formula & space group & case & theory & result & experimental value \\
\hline
Ba6Mo3O14 & P3 & - & SevenNet-l3i5 (machine-learned potential) & shear modulus (Hill average) 15.04 GPa; Young's modulus (Hill average) 40.04 GPa; elastic constant C11 59.91 GPa; elastic constant C12 30.23 GPa; elastic constant C13 32.58 GPa; elastic constant C33 46.40 GPa & - \\
tetragonal HfV$_{3}$CN$_{3}$ & P4/mmm, no. 123 & - & PET-OMat-S (machine-learned potential) & elastic constant C44 133.0 GPa; Poisson's ratio (Hill average) 0.229; longitudinal speed of sound in a polycrystal 7.595 km/s; transverse speed of sound in a polycrystal 4.501 km/s; elastic Debye temperature 694.0 K & - \\
CuCN2 & R-3m & -4.5% uniaxial strain along [0001] & PBEsol & volume 10 Å³/atom & unstrained CuCN2 (Cmcm): volume 10.86 Å³/atom (diffraction) \\
orthorhombic PdCo$_{2}$SiO$_{4}$ & Fmm2, no. 42 & (001) biaxial strain, ε = -3% & LDA+U & net magnetic moment 0.8 μB/atom & - \\
cubic Ni$_{8}$N & Fm-3m, no. 225 & +1.5% axial strain in the [001] direction & PBEsol & density of states within about 0.2 eV of the Fermi level 1.401 states/eV per atom; spin polarisation near the Fermi level -41.40 %; largest spin moment on one atom 0.608 μB; magnetocrystalline anisotropy (positive for an easy axis) -0.005 meV/atom; magnetocrystalline anisotropy per volume (positive for an easy axis) -0.086 MJ/m³; orbital moment of the most magnetic element 0.021 μB & - \\
La3PtPd8 & R-3m & - & PET-OMAD-S (machine-learned potential) & formation energy -0.8 eV/atom & - \\
tetragonal CoLaGeN & P4/nmm, no. 129 & - & PBEsol+DMFT & largest lasting moment of a d shell in the paramagnet 0.174 μB; largest instantaneous moment of a d shell 1.399 μB; mass enhancement of the quasiparticles 1.288 & - \\
Sc4SnAsTe2 & P2/m & - & r2SCAN & lattice constant a 7.098 Å; lattice constant b 4.071 Å; lattice constant c 7.136 Å; density 5.360 g/cm³; mean distance to the nearest neighbour 2.833 Å; β of the conventional cell 109.2 ° & - \\
monoclinic C$_{14}$H$_{8}$Se$_{2}$ & P2$_{1}$/c, no. 14 & at p = 1.5 GPa & DD-r²SCANH & computed smallest direct gap 4.071 eV & - \\
monoclinic Ni$_{3}$Au$_{4}$Mn$_{2}$ & C2/m, no. 12 & - & PET-OMat-S (machine-learned potential) & formation energy 0.0 eV/atom & - \\
Ca2CrO3I & P4/nmm & - & HSE06+D3(BJ) & computed band gap 3.6 eV & - \\
tetragonal ZnNi$_{8}$ & I4/mmm, no. 139 & -1% axial strain in the [110] direction & PBEsol & lattice constant a 7.373 Å; lattice constant c 3.500 Å; density 9.338 g/cm³; mean distance to the nearest neighbour 2.434 Å; shortest distance from Ni to its first shell of neighbours 2.425 Å; longest distance from Ni to its first shell of neighbours 2.493 Å & - \\
tetragonal NiW$_{4}$ & I4/m, no. 87 & - & SevenNet-l3i5 (machine-learned potential) & formation energy 0.1 eV/atom & - \\
tetragonal AlAg$_{3}$Mn$_{2}$ & P4mm, no. 99 & - & PBEsol+DMFT & computed band gap 0.0 eV & - \\
orthorhombic HgCdCu$_{4}$Br$_{8}$ & Amm2, no. 38 & - & r2SCAN & volume 27 Å³/atom & - \\
CoCu6 & Fmmm & - & PBEsol & density of states within about 0.2 eV of the Fermi level 0.529 states/eV per atom; spin polarisation near the Fermi level -39.44 %; largest spin moment on one atom 1.569 μB & - \\